DFT results

Calculations on the YAuO<sub>2</sub>(10-10) surface (P6<sub>3</sub>/mmc) (6.1 Å thin film) with GGA-PBEsol yield an IP of 5.62 eV.
With HSE06 hybrid DFT, we obtain for the point defect Sb<sub>Li</sub> in α-Li<sub>2</sub>O (on 1 of 16 sublattice sites) a calculated largest gap near E<sub>F</sub> of 2.348 eV and a calculated highest occupied to lowest unoccupied eigenvalue gap of 2.348 eV. Experimentally, undoped Li2O (Fm-3m) has a band gap of 8.0 eV.
With vdW-DF3-opt1, we obtain for the WPtNi<sub>2</sub>(100) surface (I-4m2) (5.5 Å thin film) a calculated band gap of 0.00 eV.
With GGA-PBEsol, we obtain for Ti<sub>2</sub>WCr<sub>3</sub> (P4/mmm) a bulk modulus of 188 GPa.
With r2SCAN meta-GGA, we obtain for the point defect Co<sub>V</sub> in L10 VIr (on 1 of 16 sublattice sites) a density of states N(E) averaged over approximately E<sub>F</sub> ± 0.4 eV of 0.931 states/eV per atom, a spin polarisation of the electronic states near the Fermi level of 1.27 %, a net μ<sub>spin</sub> per cell of 3.94 Bohr magnetons and a largest local spin magnetic moment μ<sub>spin</sub> of 1.597 Bohr magnetons.
With HSE06 hybrid DFT, we obtain for the point defect Au<sub>Ni</sub> (next to 4 Fe, 4 Ni and 4 Pt) in MnFe<sub>2</sub>Pt<sub>2</sub>Ni<sub>5</sub> (P4/mmm) (20% Au doping) (remark: doubtful: the cell isn't fully relaxed) a density of states N(E) averaged over approximately E<sub>F</sub> ± 0.4 eV of 0.325 states/eV per atom, a spin polarisation of the electronic states near the Fermi level of -28.51 %, a net μ<sub>spin</sub> per cell of 14.61 Bohr magnetons and a largest local spin magnetic moment μ<sub>spin</sub> of 4.115 Bohr magnetons.
With HSE06@PBE, we obtain for the rock-salt AgBr(001) surface (14.2 Å thin film) an IP of 6.35 eV. Measurements on AgBr (Fm-3m) find an ionisation energy of 6 eV (photoemission threshold).
With r2SCAN meta-GGA, we obtain for the point defect Hf<sub>Zr</sub> in Ba<sub>3</sub>Zr<sub>2</sub>TaO<sub>9</sub> (P-3m1) (on 1 of 4 sublattice sites) a density of states N(E) averaged over approximately E<sub>F</sub> ± 0.4 eV of 0.189 states/eV per atom.
With HSE06 hybrid DFT, we obtain for a sheet of CoSb2F12 (P-1) (2 layers) an IP of 10.07 eV.
Calculations on a (0001) film of Zr3In (about 10 Å thick, with Pb for the outermost In) with HISS yield a calculated band gap of 0.00 eV.
With HISS, we obtain for Fe<sub>2</sub>CrO<sub>5</sub> (C2/c) (remark: doubtful: the cells may be in different spin or electronic states, so their differences needn't come from the stated change) a largest local spin magnetic moment μ<sub>spin</sub> of 2.488 Bohr magnetons.
Calculations on the Rh<sub>2</sub>InSn(100) surface (I4/mmm) (6.5 Å thin film) with HSE06 hybrid DFT yield an electron work function of 4.53 eV.
With BLYP, we obtain for the point defect H<sub>N</sub> in Al<sub>6</sub>C<sub>3</sub>N<sub>2</sub> (R-3m) (on 1 of 8 sublattice sites) (remark: doubtful: it includes the strain energy of another functional's geometry) a ΔE<sub>sub</sub> of 4.53 eV.
With HSE06 hybrid DFT, we obtain for the point defect Sb<sub>Se</sub><sup>0</sup> (site 2 of 2) in La<sub>4</sub>SnSbSe<sub>2</sub> (P2/m) (32-atom host supercell, chemical potentials taken from the elemental phases) (remark: doubtful: it includes the strain energy of another functional's geometry) a formation enthalpy of 1.46 eV.
Calculations on the (10-10) surface of La3RhAg2In3 (P-62m) (19.5 Å film) with r2SCAN+SOC yield an electron work function of 2.69 eV.
Calculations on the TiSnS<sub>4</sub>(001) surface (P2<sub>1</sub>/c) (9.1 Å thin film) with HSE06 hybrid DFT yield an electron affinity χ of 4.94 eV.
With HSE06 hybrid DFT, we obtain for the (010) surface of Rb2CuTaSe4 (Fddd) (6.9 Å film) a calculated minimum direct energy gap of 2.989 eV.
With HSEsol, we obtain for Au substituting for Al (next to 8 Al and 4 Ti) in TiAl2 (I41/amd) (1 in 16) a density of states N(E) averaged over approximately E<sub>F</sub> ± 0.4 eV of 0.329 states/eV per atom.
With GGA-PBEsol, we obtain for a neutral Ta vacancy in TiTaNb (P3m1) (27-atom cell, from the pure elements) a formation enthalpy of 2.49 eV.
With r2SCAN+SOC, we obtain for Fe<sub>3</sub>Ge (Pm-3m) a density of states N(E) averaged over approximately E<sub>F</sub> ± 0.4 eV of 0.462 states/eV per atom, a largest local spin magnetic moment μ<sub>spin</sub> of 2.711 Bohr magnetons and a magnitude of the largest atomic orbital magnetic moment of 0.053 Bohr magnetons. As measured, it has an ordered moment of 2.2 μB (for Fe, magnetization and Mossbauer spectroscopy).
With MS-B86bl, we obtain for a neutral Au vacancy in PtAuAl4 (P4/mmm) (24-atom cell) a density of states N(E) averaged over approximately E<sub>F</sub> ± 0.4 eV of 0.390 states/eV per atom.
Calculations on the point defect V<sub>Ta</sub><sup>0</sup> (site 3 of 3) in ZrTa<sub>5</sub>C<sub>6</sub> (P2/m) (24 atoms/cell) with r2SCAN meta-GGA yield an average displacement of first-nearest-neighbor atoms away from the defect site of 0.068 Å and a maximum host-atom displacement of 0.107 Å.
Calculations on V<sub>2</sub>CrW (Imm2) with TM yield a density of states N(E) averaged over approximately E<sub>F</sub> ± 0.4 eV of 0.930 states/eV per atom.
With rVV10, we obtain for the point defect Cd<sub>Sb</sub> (site 1 of 2) in trigonal GeSb<sub>4</sub>Te<sub>7</sub> (on 1 of 16 sublattice sites) a ΔE<sub>sub</sub> of -0.14 eV.